Simulation summary

## Lu<sub>2</sub>BaS<sub>4</sub> [Fd-3m]
DFT (r2SCAN) results
average volume per atom: 28.6 Å^3/atom
expt.: Lu2BaS4 (Pnma): volume 24.44 Å³/atom (293 K, diffraction)

## Al<sub>4</sub>PtRh<sub>3</sub> [Pmmm], P = 6 GPa
DFT (LDA) results
average volume per atom: 12.9 Å^3/atom